Calculated properties

With DFT-PBEsol, we obtain for TiGe (F-43m) an atomic volume of 23.9 Å3/atom.

Calculations on HfTiC2O8 (I-4m2) (at 1.5 GPa) with SevenNet-0 (machine-learned potential) yield an atomic volume of 9.1 Å3/atom.

Calculations on TiMo (Cmmm) with SevenNet-0 (machine-learned potential) yield an atomic volume of 16.1 Å3/atom.

With GFN1-xTB (tight binding), we obtain for MoSSe (P-6m2) (at 2 GPa) (remark: doubtful: it relaxed to a cell whose proportions differ from the given one's by over 8%) an atomic volume of 18.3 Å3/atom.

With MACE-MPA-0 (machine-learned potential), we obtain for HgInAlTe4 (I-4) (+1.2% [110] uniaxial strain) an atomic volume of 35.6 Å3/atom.

Calculations on Si-XII (+1% [0001] uniaxial strain) with DFT-PBEsol yield an atomic volume of 17.9 Å3/atom. As measured, unstrained Si (Fd-3m) has a volume of 20.02 Å³/atom (diffraction).

Calculations on Li8PbO6 (R-3) with DFT-PBE yield an atomic volume of 9.5 Å3/atom. As measured, Li8PbO6 (R-3) has a volume of 9.24 Å³/atom (diffraction).

With DFT-PBEsol, we obtain for PdNiGe2 (Pmn21) (-2.4% isotropic strain within the (001) plane) an atomic volume of 14.3 Å3/atom.